1. triclinic CuPtF$_6$ in P-1, Ga incorporated on the Cu sublattice (site 1 of 2), 1 in 6: hybrid DFT (HSE06) (remark: doubtful) theoretical widest gap in the density of states around E$_F$ 2.019 eV
2. rhombohedral cesium hexafluorobromate (CsBrF$_6$) in R-3m, Te incorporated on the Br sublattice, 1 in 4: DFT (LDA) theoretical widest gap in the density of states around E$_F$ 1.831 eV, theoretical E$_{gap}$ (HOMO-LUMO) 0.330 eV
3. trigonal MgCd$_2$ZnSe$_4$ in P3m1: DFT (r2SCAN) theoretical widest gap in the density of states around E$_F$ 1.480 eV, theoretical E$_{gap}$ (HOMO-LUMO) 1.480 eV
4. Zn3AsBr2I in Pm, #6, neutral I-on-Br antisite defect (2-fold site), simulation box of 28 atoms: hybrid DFT (HSE06) theoretical widest gap in the density of states around E$_F$ 2.378 eV, theoretical E$_{gap}$ (HOMO-LUMO) 2.378 eV
5. Cd5ZnSe6 in P3m1, neutral Se interstitial, 36-atom cell: DD-r2SCANH theoretical widest gap in the density of states around E$_F$ 1.462 eV, theoretical E$_{gap}$ (HOMO-LUMO) 1.462 eV
6. Rb3LaCl6 in R-3: AM05 theoretical widest gap in the density of states around E$_F$ 4.844 eV, theoretical E$_{gap}$ (HOMO-LUMO) 4.844 eV
7. delafossite CuInO2 in R-3m, Ge substituting for O, 1 in 26: hybrid DFT (HSE06) theoretical widest gap in the density of states around E$_F$ 1.266 eV, theoretical E$_{gap}$ (HOMO-LUMO) 1.266 eV, net magnetic moment of the simulation cell (spin only) 2 μB, highest spin magnetic moment among all atomic sites 0.308 μB
8. monoclinic Fe$_2$Te$_3$Se in Pm, Ru incorporated on the Fe sublattice (next to 2 Se and 4 Te), 1 in 8: mBEEF theoretical widest gap in the density of states around E$_F$ 0.548 eV, theoretical E$_{gap}$ (HOMO-LUMO) 0.548 eV
9. triclinic In$_3$GaPSb$_3$ in P1, neutral interstitial In, 32-atom cell: hybrid DFT (HSE06) theoretical widest gap in the density of states around E$_F$ 0.271 eV, theoretical E$_{gap}$ (HOMO-LUMO) 0.000 eV
10. rhombohedral CaPS$_3$ in R-3, neutral P-on-S antisite defect, 40-atom cell: rVV10 theoretical widest gap in the density of states around E$_F$ 1.637 eV, theoretical E$_{gap}$ (HOMO-LUMO) 0.338 eV
11. trigonal KPbIrH$_6$ in P3m1, neutral Pb-site vacancy, 72-atom cell: LAK theoretical widest gap in the density of states around E$_F$ 1.852 eV, theoretical E$_{gap}$ (HOMO-LUMO) 0.000 eV
12. hexagonal GeSi$_2$ in P6$_3$/mmc: HSE12 theoretical widest gap in the density of states around E$_F$ 0.968 eV, theoretical E$_{gap}$ (HOMO-LUMO) 0.968 eV
13. tetragonal LaVO4 in I41/amd: hybrid DFT (HSE06) theoretical widest gap in the density of states around E$_F$ 4.584 eV, theoretical E$_{gap}$ (HOMO-LUMO) 4.584 eV; vs observed: LaVO4 (monoclinic monazite, P21/c): band gap = 3.5 eV (powder)
14. LiNbTe2 in P63/mmc: hybrid DFT (HSE06) theoretical widest gap in the density of states around E$_F$ 0.835 eV, theoretical E$_{gap}$ (HOMO-LUMO) 0.835 eV
15. orthorhombic CaV$_2$O$_5$ in Pmmn, Ta incorporated on the vanadium sublattice, 1 in 8: BEEF-vdW (remark: doubtful: the moment doesn't fit the electron count, so bands are partly filled on this k-mesh) theoretical widest gap in the density of states around E$_F$ 2.276 eV, theoretical E$_{gap}$ (HOMO-LUMO) 0.000 eV
16. cubic ReSTe in F-43m, W incorporated on the Re sublattice, 1 in 16: hybrid DFT (HSE06) theoretical widest gap in the density of states around E$_F$ 0.428 eV, theoretical E$_{gap}$ (HOMO-LUMO) 0.000 eV
17. stibnite antimony trisulfide in Pnma, Na incorporated on the Sb sublattice (3-fold site), 1 in 16: HISS theoretical widest gap in the density of states around E$_F$ 1.669 eV, theoretical E$_{gap}$ (HOMO-LUMO) 0.019 eV; vs observed: undoped Sb2S3 (orthorhombic, Pnma): band gap = 1.7 eV (300 K)
18. rhombohedral YbAl$_3$B$_4$O$_{12}$ in R32, neutral Al-site vacancy, 40-atom cell: HSEsol (remark: 4f levels left out; 4f moments left out) theoretical widest gap in the density of states around E$_F$ 5.851 eV, theoretical E$_{gap}$ (HOMO-LUMO) 0.077 eV, net magnetic moment of the simulation cell (spin only) 3 μB, highest spin magnetic moment among all atomic sites 0.514 μB
19. orthorhombic Cs$_3$H$_2$F in Immm, Ba incorporated on the Cs sublattice (site 2 of 2), 1 in 27: hybrid DFT (HSE06) (remark: doubtful: the k-mesh, or the interpolation on it, may be too coarse) theoretical widest gap in the density of states around E$_F$ 3.667 eV
20. orthorhombic iron vanadate (FeVO$_4$) in Imma, Cl incorporated on the O sublattice (next to 1 V), 1 in 16: hybrid DFT (HSE06) theoretical widest gap in the density of states around E$_F$ 2.348 eV, theoretical E$_{gap}$ (HOMO-LUMO) 2.348 eV, net magnetic moment of the simulation cell (spin only) 1 μB, highest spin magnetic moment among all atomic sites 4.158 μB; vs observed: undoped FeVO4 (phase I, P-1): band gap = 2.1 eV
21. tetragonal TiPbO$_4$ in I4$_1$md, neutral O-site vacancy (next to 1 Pb and 2 Ti), 24-atom cell: DFT (LDA) theoretical widest gap in the density of states around E$_F$ 0.829 eV, theoretical E$_{gap}$ (HOMO-LUMO) 0.829 eV
22. Zn5Se2Te3 in Imm2: hybrid DFT (HSE06) theoretical widest gap in the density of states around E$_F$ 1.871 eV, theoretical E$_{gap}$ (HOMO-LUMO) 1.871 eV
23. Ga4PAs2Sb in Amm2: PBEsol0 theoretical widest gap in the density of states around E$_F$ 1.071 eV, theoretical E$_{gap}$ (HOMO-LUMO) 1.071 eV
24. Ga8Te3Se5 in Pm, neutral Se-on-Te antisite (site 2 of 3), 32-atom cell: TM theoretical widest gap in the density of states around E$_F$ 0.821 eV, theoretical E$_{gap}$ (HOMO-LUMO) 0.821 eV